Simulation summary

open-framework Si (Si24) (Cmcm), +3% biaxial strain in the (100) plane, other dimensions held
functional: r²SCAN+rVV10
directionally averaged hole effective mass (harmonic mean): 0.294 m0
strain energy: 25.81 meV/atom
half-trace of the in-plane stress tensor (compression negative): 5.937 GPa
measured: unstrained Si (Fd-3m): hole mass = 0.5 m_e (single effective mass)

GaAl3As3Sb (Cm)
functional: HSE06@PBE
calculated smallest valence-to-conduction band gap at the same k-point: 1.710 eV

Ti<sub>2</sub>ZrPb<sub>3</sub>O<sub>9</sub> (Pmm2)
functional: DFT (r2SCAN)
lattice constant a: 3.979 angstrom
lattice parameter b: 11.83 angstrom
ρ: 7.777 g/cc
⟨d<sub>NN</sub>⟩: 2.024 angstrom
shortest bond length from Pb to its first coordination sphere: 2.482 angstrom
longest center-to-vertex distance in the Pb coordination polyhedron: 2.907 angstrom

ordered ZnSe<sub>0.5</sub>Te<sub>0.5</sub> (R3m), (0001)-plane biaxial strain: +2.4%, cell clamped out of plane
functional: PET-MAD-S 1.6 (machine-learned potential)
strain energy: 11.25 meV/atom
half-trace of the in-plane stress tensor (compression negative): 2.754 GPa

NbScO<sub>4</sub> (P2<sub>1</sub>), at the lattice parameters of YNbO<sub>4</sub>
functional: DFT (PBE)
remark: doubtful
directionally averaged hole effective mass (harmonic mean): 2.146 m0

defect chalcopyrite HgGa2S4 (I-4)
functional: HSE06@PBE
calculated smallest valence-to-conduction band gap at the same k-point: 2.492 eV
measured: smallest direct gap = 2.85 eV (single crystal, 300 K, approximate, onset of direct transitions, Schottky barrier photosensitivity spectrum)

HfTe2I2, sheet
functional: DFT (r2SCAN)
remark: without LO-TO splitting
highest phonon wavenumber at q = 0 (without LO–TO splitting): 226 cm⁻¹

Cr<sub>2</sub>YLaO<sub>6</sub> (R3), -1% [0001] uniaxial strain
functional: DFT (PBE)
volume per atom: 11.4 Å³ per atom

TlGaPAs (Pmm2), +1% uniaxial strain along [001]
functional: PET-MAD-S 1.6 (machine-learned potential)
strain energy: 0.465 meV/atom
uniaxial stress (+ tensile, − compressive): 0.603 GPa

SnSiGe2 (P-4m2), +3.6% uniaxial strain along [001]
functional: DFT (r2SCAN)
remark: without LO-TO splitting
highest phonon wavenumber at q = 0 (without LO–TO splitting): 380 cm⁻¹

L10 NiCo
functional: DFT (r2SCAN)
net magnetic moment μ: 1.27 μB per atom
measured: Co0.5Ni0.5 (alloy, fcc, Fm-3m): saturation moment per atom = 1.173 μB (298 K)

CoAg<sub>2</sub>GeO<sub>4</sub> (P-3m1), (10-10) plane strained biaxially by +2%
functional: r²SCAN+rVV10
density of states N(E) averaged over approximately E<sub>F</sub> ± 0.2 eV: 0.311 states/eV per atom

ThCr2Si2-type Co<sub>2</sub>LaP<sub>2</sub>, (110) plane strained biaxially by +2%
functional: DFT (PBEsol)
density of states N(E) averaged over approximately E<sub>F</sub> ± 0.2 eV: 0.808 states/eV per atom
strain energy: 7.495 meV/atom
half-trace of the in-plane stress tensor (compression negative): 4.074 GPa

Zn<sub>2</sub>CdNiO<sub>4</sub> (Amm2)
functional: WC
calculated bandgap: 0.00 eV

Zn<sub>2</sub>CdS<sub>3</sub> (P3m1)
functional: DFT (PBE)
directionally averaged hole effective mass (harmonic mean): 0.475 m0

Hf<sub>8</sub>O<sub>13</sub> (R-3), (10-10) plane strained biaxially by -1.6%
functional: DFT (PBE)
volume per atom: 13.9 Å³ per atom

ordered CdS<sub>0.5</sub>Se<sub>0.5</sub> (P3m1)
functional: PBE0@PBE
calculated smallest valence-to-conduction band gap at the same k-point: 2.218 eV

Sn<sub>2</sub>HfBa<sub>3</sub>O<sub>9</sub> (Cmmm)
functional: DFT (PBEsol)
calculated bandgap: 2.08 eV

HfSn<sub>2</sub>TiO<sub>8</sub> (P-1)
functional: hybrid DFT (HSE06)
calculated smallest valence-to-conduction band gap at the same k-point: 3.757 eV

Ga<sub>4</sub>Ru<sub>3</sub> (C2/m), (100) plane strained biaxially by +1%
functional: DFT (PBEsol)
volume per atom: 16.2 Å³ per atom

PtIrMoW (Pmm2)
functional: SCAN
density of states N(E) averaged over approximately E<sub>F</sub> ± 0.2 eV: 0.429 states/eV per atom
average Fermi velocity: 6.128 10⁵ m/s

C (Ia-3), +2.4% biaxial strain in the (110) plane
functional: SCC-DFTB (tight binding)
effective mass of electrons: 0.53 m0
measured: unstrained C (diamond, Fd-3m): electron mass = 0.386 m_e (single crystal, conductivity, time-resolved cyclotron resonance)

GaInAsSb (Pmm2)
functional: DFT (PBEsol)
longest center-to-vertex distance in the As coordination polyhedron: 2.646 angstrom

monoclinic SnK<sub>2</sub>Cl<sub>6</sub>
functional: DFT (PBE)
calculated bandgap: 2.85 eV

NaHgP (P4/nmm)
functional: DFT (PBE)
remark: without LO-TO splitting
highest phonon wavenumber at q = 0 (without LO–TO splitting): 269 cm⁻¹

Nb5Te4 (I4/m)
functional: MACE-MPA-0 (machine-learned potential)
E<sub>f</sub>: -0.40 eV per atom

tetragonal TiBaO<sub>3</sub> (P4mm), -1% [100] uniaxial strain
functional: rigid-ion Morse (force field)
remark: doubtful
strain energy: 0.546 meV/atom
uniaxial stress (+ tensile, − compressive): -1.380 GPa

GeSi5N8 (Pm)
functional: DFT (PBEsol)
effective mass of electrons: 0.47 m0

AuPt (P-6m2)
functional: DFT (r2SCAN)
ρ: 19.81 g/cc
⟨d<sub>NN</sub>⟩: 2.803 angstrom
lattice constant a: 2.803 angstrom
c-axis length: 4.829 angstrom
shortest distance between gold and a neighbouring atom: 2.803 angstrom

ordered Hf<sub>0.4</sub>Zr<sub>0.6</sub>N (C2/m), (010) plane strained biaxially by +1.2%
functional: PET-OMat-S (machine-learned potential)
strain energy: 4.457 meV/atom
half-trace of the in-plane stress tensor (compression negative): 5.011 GPa

ZrOS (P2<sub>1</sub>3), -0.75% [111] uniaxial strain
functional: PET-MAD-S 1.6 (machine-learned potential)
volume per atom: 15.6 Å³ per atom
measured: unstrained ZrOS (P213): volume = 15.40 Å³/atom (diffraction)

ordered Sn<sub>0.25</sub>Si<sub>0.75</sub>O<sub>2</sub> (C2/m), at the lattice parameters of GeSi<sub>3</sub>O<sub>8</sub>
functional: DFT (PBE)
⟨d<sub>NN</sub>⟩: 1.776 angstrom
⟨d<sub>NN</sub>⟩ (Sn site, 6-fold coordination): 1.985 angstrom